{"formula": "AuCl3", "sg": "P21/c", "case": "+2.25% biaxial strain in the (001) plane", "xc": "HSE06+D3(BJ)", "theoretical lowest direct band-gap energy E_dir [eV]": 2.549, "median photon energy of the optical transitions [eV]": 6.063}
{"formula": "Cs4K2SbP", "sg": "P-6m2, hexagonal", "case": "+2% axial strain along [0001] at fixed cross-section", "xc": "r²SCAN", "remark": "doubtful", "hole conductivity effective mass (directional harmonic mean) [m_0]": 1.624}
{"formula": "SnAu2SbBi2", "sg": "Cm, monoclinic", "xc": "PET-OMAD-S (machine-learned potential)", "remark": "doubtful", "arithmetic mean of the Voigt and Reuss shear moduli [GPa]": 9.19, "polycrystalline Young's modulus (Hill) [GPa]": 26.32, "VRH Poisson's ratio": 0.432, "polycrystalline P-wave velocity [km s⁻¹]": 2.659, "aggregate shear-wave velocity VS [km s⁻¹]": 0.923, "Debye temperature from elastic wave velocities [K]": 104.1}
{"formula": "Ni2SiSe4", "sg": "Fd-3m", "xc": "PBEsol", "electronic density of states near the Fermi level (within about 0.4 eV) [states/eV per atom]": 0.587, "arithmetic mean of the Voigt and Reuss shear moduli [GPa]": 20.87, "polycrystalline Young's modulus (Hill) [GPa]": 58.20, "C11 [GPa]": 101.8, "C12 [GPa]": 86.54, "C44 [GPa]": 39.76}
{"formula": "Ta2VFe3", "sg": "R-3m, rhombohedral", "case": "parallel spin alignment", "xc": "HSE06", "magnetic moment per atom [Bohr magnetons per atom]": 1.07}
{"formula": "delafossite copper scandium oxide", "sg": "R-3m, rhombohedral", "xc": "HSE06", "theoretical lowest direct band-gap energy E_dir [eV]": 3.684, "observed": "optical gap = 3.88 eV (3-layer polytype, powder, UV-vis absorption spectra)"}
{"formula": "Ga4AlN2As3", "sg": "R3m, rhombohedral", "xc": "r2SCAN+D4", "theoretical bandgap [eV]": 0.00}
{"formula": "Al8N4AsP3", "sg": "Cm, monoclinic", "case": "[010] axis strained uniaxially by +1.5%", "xc": "HSE06", "theoretical bandgap [eV]": 0.83}
{"formula": "YIn3C3", "sg": "P63/mmc, hexagonal", "xc": "HISS", "theoretical lowest direct band-gap energy E_dir [eV]": 1.619}
{"formula": "CoPt6Pd5", "sg": "Cmmm", "case": "on the lattice of CoPt6Ni5", "xc": "r²SCAN", "electronic density of states near the Fermi level (within about 0.4 eV) [states/eV per atom]": 1.101, "electron spin polarization in an energy window around EF [%]": -11.92, "largest on-site spin moment [μB]": 2.122}
{"formula": "phenanthrene (C14H10)", "case": "external pressure of 4 GPa", "xc": "non-SCC DFTB+LJ (tight binding)", "theoretical bandgap [eV]": 3.23}
{"formula": "Ga2SeS", "sg": "P2/m, monoclinic", "xc": "HSE06", "theoretical bandgap [eV]": 2.15}
{"formula": "CaCdPH", "sg": "P63mc", "case": "-2% biaxial strain in the (0001) plane", "xc": "r2SCAN-L", "CBM effective mass [m_0]": 0.50}
{"formula": "HfSnS2Se2", "sg": "P2/m", "xc": "r2SCAN+rVV10", "remark": "doubtful: it includes the strain energy of another functional's geometry", "E_f [eV atom⁻¹]": -1.08}
{"formula": "Zn7CuO8", "sg": "P4/mmm, tetragonal", "case": "+1% (110) biaxial strain", "xc": "r²SCAN", "magnetic moment per atom [Bohr magnetons per atom]": 0.06}
{"formula": "C3F6", "sg": "P-1, triclinic", "case": "external pressure of 1 GPa", "xc": "r2SCAN+D3(BJ)", "a-axis lattice constant [Å]": 5.742, "lattice parameter b [Å]": 6.031, "c [Å]": 6.258, "theoretical density [g/cm³]": 2.418, "mean distance to the closest neighbouring atom [Å]": 1.326, "shortest bond length from F to its first coordination sphere [Å]": 1.303}
{"formula": "LiGaSnSe4", "sg": "Ama2, orthorhombic", "xc": "AK13", "CBM effective mass [m_0]": 0.33}
{"formula": "BaScSnF", "sg": "P4/nmm, tetragonal", "xc": "r²SCAN", "theoretical density [g/cm³]": 4.796, "mean distance to the closest neighbouring atom [Å]": 2.808, "a-axis lattice constant [Å]": 4.824, "c [Å]": 9.523, "average nearest-neighbor distance at the 4-coordinate Sn site [Å]": 2.909}
{"formula": "TaWAl10", "sg": "P312, trigonal", "xc": "EAM (force field)", "arithmetic mean of the Voigt and Reuss shear moduli [GPa]": 18.96, "polycrystalline Young's modulus (Hill) [GPa]": 52.15, "C11 [GPa]": 109.6, "C12 [GPa]": 70.91, "C13 [GPa]": 41.20, "C33 [GPa]": 106.4}
{"formula": "D03 Fe3Ge", "xc": "PBEsol", "electronic density of states near the Fermi level (within about 0.2 eV) [states/eV per atom]": 0.760, "average Fermi velocity [10⁵ m/s]": 2.706, "electron spin polarization in an energy window around EF [%]": -21.24, "arithmetic mean of the Voigt and Reuss shear moduli [GPa]": 82.49, "polycrystalline Young's modulus (Hill) [GPa]": 220.2, "C11 [GPa]": 268.4}
{"formula": "PuIn3", "sg": "Pm-3m, cubic", "xc": "LDA", "remark": "not the ground state", "electronic density of states near the Fermi level (within about 0.2 eV) [states/eV per atom]": 2.352, "average Fermi velocity [10⁵ m/s]": 1.448, "electron spin polarization in an energy window around EF [%]": 75.47, "arithmetic mean of the Voigt and Reuss shear moduli [GPa]": 44.18, "polycrystalline Young's modulus (Hill) [GPa]": 110.5, "C11 [GPa]": 119.2}
{"formula": "Zr2CoZn", "sg": "P4/mmm", "xc": "r²SCAN", "remark": "not the ground state; doubtful", "theoretical density [g/cm³]": 7.458, "mean distance to the closest neighbouring atom [Å]": 2.785, "a-axis lattice constant [Å]": 3.243, "c [Å]": 6.495, "average nearest-neighbor distance at the 14-coordinate Zr site [Å]": 2.997}
{"formula": "MgSc2Fe", "sg": "P4/mmm, tetragonal", "case": "+2% (001) biaxial strain", "xc": "AM05", "theoretical bandgap [eV]": 0.00}
{"formula": "Y4CuZn", "sg": "P4/mmm", "xc": "AM05", "electronic density of states near the Fermi level (within about 0.2 eV) [states/eV per atom]": 1.286}
{"formula": "PuNi3", "sg": "Pm-3m, cubic", "xc": "HSE06", "theoretical bandgap [eV]": 0.00}
{"formula": "Fe5CoRh2", "sg": "I4/mmm, tetragonal", "xc": "WC", "theoretical bandgap [eV]": 0.00}
{"formula": "Hf2IrSi2", "sg": "P4/mbm", "xc": "LDA", "electronic density of states near the Fermi level (within about 0.2 eV) [states/eV per atom]": 0.423}
{"formula": "L10 TiRh", "case": "-2% (001) biaxial strain", "xc": "r²SCAN", "electronic density of states near the Fermi level (within about 0.2 eV) [states/eV per atom]": 1.095, "average Fermi velocity [10⁵ m/s]": 3.944, "avg. in-plane stress (+ = tension) [GPa]": -5.829}
{"formula": "YC12", "sg": "Fm-3m", "xc": "r²SCAN", "V/N [Å3/atom]": 7.2}
{"formula": "Pb2AlNbO6", "sg": "Fm-3m, cubic", "case": "[110] axis strained uniaxially by +1.2%", "xc": "SevenNet-0+D3(BJ) (machine-learned potential)", "strain-induced change in total energy [meV/atom]": 1.166, "longitudinal stress in uniaxial tension (+) or compression (−) [GPa]": 2.525}
{"formula": "Hf3TaS2Te5Se", "sg": "Pm, monoclinic", "case": "-1.5% (010) biaxial strain", "xc": "rVV10", "electronic density of states near the Fermi level (within about 0.4 eV) [states/eV per atom]": 0.409, "strain-induced change in total energy [meV/atom]": 2.812, "avg. in-plane stress (+ = tension) [GPa]": -1.092}
{"formula": "Zr3NbAl2C2", "sg": "P3m1, trigonal", "case": "+1% (0001) biaxial strain", "xc": "r²SCAN", "a-axis lattice constant [Å]": 3.290, "c [Å]": 14.32, "theoretical density [g/cm³]": 5.499, "mean distance to the closest neighbouring atom [Å]": 2.446, "shortest bond length from C to its first coordination sphere [Å]": 2.229, "longest center-to-vertex distance in the C coordination polyhedron [Å]": 2.301}